Computed values

InAl2NP2(11-20) in P3m1, 7.5 Å thick film by LDA → ionization potential 5.4 eV
InAlP2 in P3m1 by LDA → calculated widest gap near the Fermi level 1.081 eV, calculated gap between filled and empty levels 1.081 eV [lab value: Al0.5In0.5P (alloy, F-43m): smallest direct gap 2.69 eV (film, 5 K)]
Ge3Si3N8 in C2, Al atom occupying a Si lattice site (Al_Si) (site 2 of 2), 1-in-6 replacement by GGA-PBEsol → net spin moment of the cell 0.999 μB, largest spin moment on one atom 0.082 μB
L10 PtFe in P4/mmm by GGA-PBEsol → lattice constant a 2.690 Å, lattice constant c 3.732 Å, density 15.43 g/cm³, mean distance to the nearest neighbour 2.664 Å, shortest distance between two atoms 2.664 Å [lab value: a = 2.722, c = 3.7 Å (diffraction); PtFe (tetraferroplatinum, tetragonal, P4/mmm): density 15.16 g/cm³]
Cu2GaAlO4 in P-3m1, neutral Ga vacancy (V_Ga), 32-atom supercell by AM05 → net spin moment of the cell 3 μB, largest spin moment on one atom 0.292 μB
Sn3GeO8 in Pmmm, Bi atom occupying a Sn lattice site (Bi_Sn) (site 3 of 3), 1-in-6 replacement by B3LYP → calculated widest gap near the Fermi level 1.250 eV, calculated gap between filled and empty levels 0.000 eV
low cristobalite (SiO2), (001) slab, 8.9 Å thick film by LDA (remark: doubtful: it includes the strain energy of another functional's geometry) → surface energy 2.2 J/m2 [lab value: SiO2 (phase not stated): mean surface energy 0.307 J/m² (silica)]
In5GaP4As2 in P1 by r²SCAN → calculated widest gap near the Fermi level 0.786 eV, calculated gap between filled and empty levels 0.786 eV
CaHf2O5 in Cmcm, N atom occupying an O lattice site (N_O) (next to 2 Ca and 2 Hf), 1-in-20 replacement by LDA → lattice constant a 3.897 Å, lattice constant b 10.61 Å, lattice constant c 10.84 Å, mean distance from the doped site to its 4 nearest neighbours 2.241 Å, change in volume per atom 0.630 %
ScCu2AlO4(010) in C2/m, 6.1 Å thick film by LDA (remark: doubtful: it includes the strain energy of another functional's geometry) → surface energy 1.2 J/m2
K3AuGe4 in Pmmn, neutral Au antisite on the Ge site (Au_Ge) (site 2 of 2), 32-atom supercell by r²SCAN+rVV10 → calculated gap between filled and empty levels 0.000 eV
Ga2AlN2P in Cm by GGA-PBE → formation energy -0.4 eV/atom
WMoSe4 in P-6m2, neutral Se antisite on the W site (Se_W), 24-atom supercell by LDA → net spin moment of the cell 0.001 μB, largest spin moment on one atom 0.000 μB
K3P in P63/mmc, (0001) surface, 15.2 Å film by GGA-PBE → electron affinity 1.8 eV
BiSb3Se3Te3 in Pm, 2D form, 2-layer stack by LAK (remark: doubtful) → ionization potential 4.6 eV
δ′-Ti2N in I4_1/amd by GGA-PBEsol → lattice constant a 4.106 Å, lattice constant c 8.775 Å, density 4.927 g/cm³, mean distance to the nearest neighbour 2.030 Å, shortest distance between two atoms 2.030 Å [lab value: a = 4.14, c = 8.805 Å (diffraction); Ti2N (P42/mnm): density 4.91 g/cm³ (X-ray density)]
Ti3CN2(010) in Cmmm, 6.4 Å thick film by rev-vdW-DF2 → density of states within about 0.2 eV of the Fermi level 0.280 states/eV per atom
1T-TaS2, 2D form, 3-layer stack by PBE+D3(BJ) → density of states within about 0.2 eV of the Fermi level 0.489 states/eV per atom
HfC, (110)-oriented slab, thickness ≈ 10 Å, S substituted for the outermost C by RPBE (remark: doubtful) → density of states at the Fermi level 0.417 states/eV per atom
MoRu in Pm-3m by LDA → density of states within about 0.4 eV of the Fermi level 1.860 states/eV per atom, largest spin moment on one atom 0.000 μB
InAlO3(100) in C2/m, 12.6 Å thick film by MACE-MPA-0 (machine-learned potential) → surface energy 0.4 J/m2
SnPbSi2Ge4 in Fmm2 by GFN1-xTB (tight binding) → shear modulus (Hill average) 24.19 GPa, Young's modulus (Hill average) 64.61 GPa, highest zone-centre vibration of the computed cell 325.6 cm⁻¹
SnGeSSe in Pmc2_1, 2D form, 2-layer stack by GGA-PBE (remark: doubtful) → electron affinity 4.0 eV
RuNiSi in Pm, neutral Si vacancy (V_Si) (site 2 of 4), 24-atom cell, chemical potentials of the pure elements by GGA-PBEsol → formation energy 3.0 eV
CdHgZnS3 in P3m1 by MACE-MPA-0 (machine-learned potential) → volume 24 Å³/atom
Si2SnGe in P4/mmm by AM05 (remark: doubtful: it includes the strain energy of another functional's geometry) → energy of mixing from SiSn and SiGe in the Fm-3m structure 54.50 meV/atom
Bi2Sb2SeSTe4, 2D form by PET-MAD-S 1.6 (machine-learned potential) → energy of mixing from BiSbSeTe2 and BiSbSTe2 as such sheets 1.561 meV/atom
AgCuAl(11-20) in P3m1, 5.6 Å thick film by GGA-PBEsol → density of states within about 0.2 eV of the Fermi level 0.388 states/eV per atom
MgZn3S2Se2(11-20) in P3m1, 5.9 Å thick film by HSE06@PBE → calculated band gap 3.6 eV
fluorite-type NbH2 in Fm-3m, F substituting for H, 1 in 16 by GGA-PBE → substitution energy -1.3 eV
MgZnSi2O6 in I222 by GGA-PBEsol → volume 14 Å³/atom
MoSeTe in R3m, sheet, 1 layer by r²SCAN → electron effective mass 0.57 m_e